Simulation summary

monoclinic ZnCdMg2O4 (C2, No. 5)
functional: MACE-MPA-0 (machine-learned potential)
bulk elastic modulus: 143 GPa

monoclinic Al3As2Sb (Cm, No. 8), +3% biaxial (001) strain at constant perpendicular cell length
functional: DFT-PBEsol
effective mass of electrons: 0.08 m0

hexagonal cadmium telluride, under 1 GPa
functional: DFT-PBEsol
relative change in volume ΔV/V0: -2.268 %

WC-type vanadium carbide, biaxial ε∥ = -1%, (0001) plane
functional: DFT-PBE
net magnetization: 0.28 Bohr magnetons per atom

cubic cadmium oxide (F-43m, No. 216), biaxial ε∥ = -2%, (110) plane
functional: DFT (LDA)
lowest q = 0 optical phonon frequency ν_opt (minus sign if imaginary): 350.3 cm⁻¹

cubic NiScAs (F-43m, No. 216)
functional: MACE-MPA-0 (machine-learned potential)
lowest q = 0 optical phonon frequency ν_opt (minus sign if imaginary): 205.5 cm⁻¹

Mo3C2P (R32), +2% biaxial strain in the (0001) plane, other dimensions held
functional: PET-OMat-S (machine-learned potential)
strain-induced change in total energy: 16.60 meV/atom
average in-plane stress (σxx + σyy)/2 (tensile > 0): 10.61 GPa

rhombohedral InSbSTe2 (R3m, No. 160)
functional: optB88-vdW
remark: without LO-TO splitting
highest Γ-point phonon frequency: 185 cm⁻¹

hexagonal K2SeO (P63mc, No. 186), uniaxial ε_[0001] = +1.6%, ε⊥ = 0
functional: DFT (LDA)
mean nearest-neighbour (NN) spacing: 2.360 Å
d_min(K–first shell): 2.722 Å
longest center-to-vertex distance in the K coordination polyhedron: 3.580 Å

trigonal Al2BAs3 (P3m1, No. 156)
functional: DFT-PBE
remark: doubtful
V/N: 20.4 Å³/atom

hexagonal Al3InC3 (P-6m2, No. 187), uniaxial ε_[0001] = +1%, ε⊥ = 0
functional: DFT (r2SCAN)
DOS within ~0.2 eV of EF: 0.223 states/eV per atom

orthorhombic Cu3SiTe (Pmmm, No. 47)
functional: PET-OMAD-S (machine-learned potential)
lowest q = 0 optical phonon frequency ν_opt (minus sign if imaginary): -123.0 cm⁻¹

tetragonal Co4Fe (I4/mmm, No. 139), -2% axial strain in the [100] direction
functional: DFT-PBEsol
V/N: 10.4 Å³/atom

orthorhombic Na2Si2Se5 (Cmcm, No. 63), biaxial ε∥ = -2.25%, (100) plane
functional: DFT-PBEsol
calculated energy gap: 2.27 eV

rhombohedral ScKO2 (R-3m, No. 166), +3% axial strain in the [1-100] direction
functional: PET-MAD-S 1.6 (machine-learned potential)
remark: without LO-TO splitting
highest Γ-point phonon frequency: 508 cm⁻¹

rock-salt hafnium nitride
functional: PET-OMAD-S (machine-learned potential)
bulk elastic modulus: 264 GPa
expt.: bulk modulus 306 GPa (rock salt)

cubic ordered Ti0.5Hf0.5O2 (F-43m, No. 216), biaxial ε∥ = -0.5%, (001) plane
functional: DFT (LDA)
strain-induced change in total energy: 0.237 meV/atom
average in-plane stress (σxx + σyy)/2 (tensile > 0): -0.290 GPa

monoclinic ordered W0.25Mo0.75N (C2/m, No. 12)
functional: DFT (r2SCAN)
V/N: 10.0 Å³/atom

pyrochlore AgTaO3 (Fd-3m)
functional: DFT (r2SCAN)
harmonic mean of the directional hole effective masses: 1.132 m0

body-centered cubic silver
functional: MACE-MPA-0 (machine-learned potential)
single-crystal elastic constant C11: 76.10 GPa
single-crystal elastic constant C12: 81.15 GPa
single-crystal elastic constant C44: 56.60 GPa

orthorhombic MgGe3O4 (Amm2, No. 38)
functional: HSE06@PBE
calculated lowest direct band-gap energy E_dir: 2.774 eV

monoclinic Pb4C3Ge (Cm, No. 8)
functional: optB88-vdW
V/N: 21.6 Å³/atom

trigonal InScYN3 (P3m1, No. 156)
functional: PET-OMat-S (machine-learned potential)
V/N: 13.1 Å³/atom

rhombohedral Cd2PCl (R-3m, No. 166)
functional: AM05
ΔHf: -0.34 eV per atom

hexagonal thallium(I) sulfide (P63/mmc, No. 194)
functional: PBE+D3
V/N: 27.8 Å³/atom
expt.: Tl2S (R3): volume 28.91 Å³/atom (diffraction)

cubic Zn3V (Pm-3m, No. 221), biaxial ε∥ = -1.5%, (001) plane
functional: WC
remark: without LO-TO splitting
highest Γ-point phonon frequency: 307 cm⁻¹

tetragonal SnHg2Se2Te (I4/mmm, No. 139)
functional: MACE-MPA-0 (machine-learned potential)
remark: without LO-TO splitting
highest Γ-point phonon frequency: 133 cm⁻¹

rhombohedral Ni4Pt2Fe (R-3m, No. 166), biaxial ε∥ = -0.8%, (0001) plane
functional: PET-OMat-S (machine-learned potential)
V/N: 12.3 Å³/atom

cubic strontium hydride (Fm-3m, No. 225)
functional: hybrid DFT (HSE06)
calculated energy gap: 1.76 eV

cubic perovskite strontium manganite
functional: DFT (r2SCAN)
remark: not the ground state; doubtful
DOS within ~0.2 eV of EF: 0.093 states/eV per atom
spin polarisation in the vicinity of the Fermi level: -29.80 %

Ag6AsPS6 (R3), +2.4% uniaxial strain along [0001]
functional: mBJ
calculated lowest direct band-gap energy E_dir: 2.222 eV

rhombohedral ordered Cd0.5Zn0.5S (R3m, No. 160), biaxial ε∥ = -3%, (0001) plane
functional: DFT-PBE
out-of-plane strain normal to (0001): 2.144 %